With r2SCAN+D3(BJ), we obtain for a neutral Ti monovacancy in LuTiSi (P4/nmm) (supercell size: 24 atoms) a DOS within ~0.4 eV of EF of 0.932 states/eV per atom. With DFT-PBEsol, we obtain for the (010) surface of W₂GeSi₃ (Amm2) (6.9 Å thick) a work function of 4.43 eV. Calculations on Zn on the B site (next to 3 N) in B₄N₃As (Pmm2) (sublattice concentration 1/16) with GFN1-xTB (tight binding) yield a DOS within ~0.4 eV of EF of 0.050 states/eV per atom. With rVV10, we obtain for GeBiSbTe4 (R3m) an a of 4.391 angstrom, a unit cell dimension c of 42.04 angstrom, a mass density of 6.486 g/cm^3, an average nearest-neighbor distance ⟨dNN⟩ of 3.058 angstrom and an average interlayer spacing of 14.01 angstrom. Calculations on the (112̄0) surface of niobium phosphide (NbP) (P6̄m2) (9.9 Å thick) with SevenNet-l3i5 (machine-learned potential) yield a surface energy per unit area of 2.10 J m-2. Calculations on a neutral As-on-Ru antisite in marcasite-type RuAs2 (Pnnm) (24-atom cell) with DFT-PBE yield a calculated E_gap (HOMO-LUMO) of 0.000 eV. Calculations on the (0001) surface of low quartz (silica) (9.1 Å thick) with DFT-PBE yield an ionisation energy of 8.34 eV. Experiment gives SiO2 (amorphous) an ionisation energy of 9.4 eV. With HSE03, we obtain for lead bromide (PbBr₂) (P6₃mc) a calculated band gap of 3.13 eV. Measurements on PbBr2 (Pnma) find an optical gap of 3.97 eV (8 K, polarized reflectance). With WC, we obtain for the (112̄0) surface of InBAsBi (R3m) (6.2 Å thick) (remark: doubtful) a work function of 4.53 eV. With DFT-PBE, we obtain for Rh₃Cu₂Pd (P6̄2m) a mean atomic volume of 13.8 Å³/atom. With DFT (LDA), we obtain for Si substituting for P in CdSnPSb (R3m) (1 in 7) (remark: doubtful: it includes the strain energy of another functional's geometry) a substitutional energy of 1.29 eV. With DFT-PBEsol, we obtain for TiMo3CN3 (P3m1) a formation energy of -0.65 eV per atom. Calculations on a nanosheet of In₂SeS (P3m1) (4-layer) with PET-OMAD-S+D3(BJ) (machine-learned potential) yield a cleavage energy Ecl of 0.53 J m-2. Calculations on a slab model of the (101̄0) surface of TaW₂ (thickness ≈ 8 Å, indexed as {211} in the underlying cubic cell, Re substituted for the outermost W) with vdW-DF-cx yield a DOS within ~0.2 eV of EF of 0.873 states/eV per atom. With MACE-MPA-0 (machine-learned potential), we obtain for CoNiGeSi (Pmc2₁) (remark: without LO-TO splitting) a top zone-centre optical mode of 344 cm^-1. Calculations on the (11-20) surface of CdZn4S5 (R3m) (3.8 Å film) with DFT (LDA) yield a conduction band minimum below the vacuum level of 3.41 eV. Calculations on NiAs-type CrTe (P63/mmc) with DFT-PBE (remark: doubtful: it includes the strain energy of another functional's geometry) yield a formation energy of -0.11 eV per atom. With PBE+D3(BJ), we obtain for Bi substituting for S (next to 3 Mo) in MoHfS4 (P-6m2) (25% Bi) a DOS within ~0.4 eV of EF of 0.565 states/eV per atom. With PET-OMat-S (machine-learned potential), we obtain for the (100) surface of NaLiC₂ (Imm2) (8.1 Å thick) a surface energy per unit area of 0.25 J m-2. With PW91, we obtain for the (010) surface of TaNbAsP (Imm2) (6.8 Å thick) a work function of 4.71 eV. With DFT-r2SCAN, we obtain for LaTaN₂O (Fmmm) an a of 7.916 angstrom, a b-axis length of 8.031 angstrom and a unit cell dimension c of 8.273 angstrom. With GLLB-SC, we obtain for monoclinic gallium telluride (C2/m) a directional harmonic mean hole mass ⟨1/mh*⟩⁻¹ of 0.376 m₀. As measured, GaTe (C2/m) has a hole mass of 0.6 m_e (single crystal, density-of-states mass from a fit to Hall data). Calculations on PbGeSSe (Pmn2₁) with PET-OMat-S (machine-learned potential) yield a formation energy of -0.37 eV per atom. Calculations on Pt on the Co site in B20 cobalt monosilicide (P2₁3) (sublattice concentration 1/16) with DFT-PBE (remark: doubtful) yield a substitutional energy of 0.61 eV.